Computed values

We ran DFT (PBEsol) on Rb2KTcO4 (I-4) (remark: doubtful) and found that its ε(0) is 9.

When Na3AlP2 (Ibam) is measured, the volume is 22.63 Å³/atom (diffraction). We ran PET-OMAD-S+D3(BJ) (machine-learned potential) on orthorhombic Na<sub>3</sub>AlP<sub>2</sub> (Ibam, No. 72) and found that its cell volume per atom is 20 Å³/atom.

In the lab, TiAl3 (I4/mmm) shows a formation enthalpy of -35 kcal/mol (298 K). When TiAl3 (P63/mmc) is calculated with HSE06 hybrid DFT (remark: doubtful: it includes the strain energy of another functional's geometry), the E<sub>form</sub> is -0.4 eV per atom.

We ran r2SCAN meta-GGA on orthorhombic Pb<sub>2</sub>MgSSe<sub>2</sub> (Imm2, No. 44) (-0.75% axial strain in the [100] direction) and found that its calculated min. direct gap is 1.429 eV.

We ran r²SCAN+D3(BJ) on monoclinic SiP (C2/m, No. 12) (+3% axial strain in the [010] direction) and found that its E<sub>strained</sub> − E<sub>unstrained</sub> is 8.696 meV per atom and its uniaxial tensile stress (negative in compression) is 4.458 GPa.

When RuCo2Ga3 (P4/mmm) is calculated with r2SCAN meta-GGA, the E<sub>form</sub> is -0.2 eV per atom.

We ran HSE06 hybrid DFT on Mg2ScPd3 (P4/mmm) and found that its cell volume per atom is 17 Å³/atom.

When hexagonal RbAlSi (P-6m2, No. 187) is calculated with r2SCAN meta-GGA, the lowest Γ-point phonon frequency excluding acoustic modes (imaginary reported as negative) is 82.15 cm⁻¹.

We ran r²SCAN+D3(BJ) on tetragonal Bi<sub>3</sub>S<sub>3</sub>O<sub>2</sub> (I4/mmm, No. 139) (remark: without LO-TO splitting) and found that its highest-frequency Γ mode without LO–TO splitting is 531 cm⁻¹.

When trigonal Al<sub>3</sub>BP<sub>3</sub>Sb (P3m1, No. 156) (at p = 4 GPa) is calculated with HSE06 hybrid DFT, the calculated band gap is 0.0 eV.

When trigonal SrLaZn<sub>2</sub>Sb<sub>2</sub> (P-3m1, No. 164) is calculated with HSE06 hybrid DFT, the DOS within ~0.2 eV of E<sub>F</sub> is 0.461 states/eV per atom.

We ran PET-OMat-S (machine-learned potential) on tetragonal ZrTaRu (I4mm, No. 107) and found that its modulus of rigidity (Hill average) is 81.05 GPa, its VRH Young's modulus is 211.5 GPa, its elastic stiffness c11 is 300.4 GPa, its elastic stiffness c12 is 132.5 GPa, its elastic stiffness c13 is 131.2 GPa and its elastic stiffness c33 is 243.1 GPa.

When trigonal In<sub>2</sub>Bi<sub>2</sub>Se<sub>5</sub> (P-3m1, No. 164) (-4.5% (0001) biaxial strain, out-of-plane dimension fixed) is calculated with BEEF-vdW, the lowest Γ-point phonon frequency excluding acoustic modes (imaginary reported as negative) is -49.51 cm⁻¹.

We ran rVV10 on monoclinic Cd<sub>3</sub>In<sub>3</sub>Bi<sub>3</sub>SeS<sub>2</sub> (Cm, No. 8) and found that its calculated band gap is 0.0 eV.

When cubic MgLaYAl (F-43m, No. 216) is calculated with DFT (PBEsol) (remark: without LO-TO splitting), the highest-frequency Γ mode without LO–TO splitting is 221 cm⁻¹.

We ran BEEF-vdW on cubic Ni<sub>3</sub>Sb (Pm-3m, No. 221) and found that its DOS within ~0.4 eV of E<sub>F</sub> is 0.827 states/eV per atom.